First-principles data

r2SCAN+D3(BJ)-ATM run on KN3 [R-3m] finished: static permittivity = 4.1; vs experimental value: KN3 (I4/mcm): static permittivity 6.9
SOGGA run on Mg3BeSe4 [P-43m, cubic] finished: static permittivity = 7.8
DFT-r2SCAN run on Nb2O5 [C2/m, monoclinic] finished: static permittivity = 39.4; vs experimental value: Nb2O5 (amorphous): static permittivity 40
DFT-r2SCAN run on KClF2 [R-3m, rhombohedral] finished: static permittivity = 6.0
DFT-r2SCAN run on MgZn2F6 [P-31m, trigonal], under 8 GPa finished: static permittivity = 6.5
DFT-PBEsol run on LiTiRuBi [F-43m, cubic] (remark: doubtful) finished: static permittivity = 41.9
DFT-PBEsol run on Ga3AlBN5 [R3m, rhombohedral] finished: static permittivity = 12.8
DFT-r2SCAN run on AgAlSe2 [P3m1, trigonal], keeping the AgAlS2 lattice finished: static permittivity = 12.8
DFT-PBEsol run on ScAl2N3 [I-4m2, tetragonal] finished: static permittivity = 10.4
DFT-PBEsol run on Cd3Zn3S4Se2 [P3m1, trigonal] (remark: doubtful) finished: static permittivity = 9.8
DFT-PBEsol run on Zr3GeO8 [I-42m], -1% biaxial strain in the (110) plane finished: static permittivity = 24.5
DFT-r2SCAN run on ZnTe [P63mc] finished: static permittivity = 10.4; vs experimental value: ZnTe (F-43m): static permittivity 10.1
DFT-PBEsol run on CsRbNaAlH6 [F-43m, cubic], ε_biax = +1% in the (001) plane, all other strains zero finished: static permittivity = 9.0
DFT-PBEsol run on SrGaAlTeSe3 [Aem2, orthorhombic] finished: static permittivity = 11.5
DFT-r2SCAN run on Na2TiO3 [C2/c, monoclinic] finished: static permittivity = 9.5
DFT-PBEsol run on CdI2Cl [C2, monoclinic] finished: static permittivity = 10.8
DFT-r2SCAN run on Be2Zn3CdSe3STe2 [P1, triclinic] finished: static permittivity = 9.8
DFT-PBEsol run on CaZnW2O8 [I-4, tetragonal] finished: static permittivity = 34.1
DFT-r2SCAN run on SnC [P42/mnm, tetragonal] (remark: doubtful) finished: static permittivity = 12.5
DFT-PBEsol run on SrV2O6 [C2/m] finished: static permittivity = 24.5
DFT-r2SCAN run on Ba2CdO3 [C2/c, monoclinic] finished: static permittivity = 21.5
DFT-r2SCAN run on SrAlInSnO6 [R3, rhombohedral] finished: static permittivity = 9.1
DFT-PBEsol run on Zn5Se3Te2 [Imm2] (remark: doubtful) finished: static permittivity = 11.1
DFT-PBEsol run on LiAlC [F-43m, cubic] finished: static permittivity = 12.5
DFT-PBEsol run on ordered SnSe0.5S1.5 [R-3m, rhombohedral], -1.2% (0001) biaxial strain (remark: doubtful) finished: static permittivity = 14.6
DFT-r2SCAN run on AgAlTe2 [I-42d], +0.8% biaxial strain in the (110) plane finished: static permittivity = 9.6
DFT-PBEsol run on NaMg2Cd2P3 [R-3m, rhombohedral] (remark: doubtful) finished: static permittivity = 21.0
DFT-PBEsol run on Ca3Se2Te [P-3m1] finished: static permittivity = 12.4
DFT-PBEsol run on Li2PbF6 [P-31m, trigonal] finished: static permittivity = 8.1
DFT-PBEsol run on NaLaRuH6 [F-43m, cubic], shear strain of +6.75% between the [001] and [110] directions finished: static permittivity = 12.4
GAM run on RaInO6I [P312] finished: static permittivity = 9.6
DFT-PBEsol run on AlBP2 [R3m, rhombohedral], shear strain of +1.2% between the [1-100] and [0001] directions finished: static permittivity = 11.0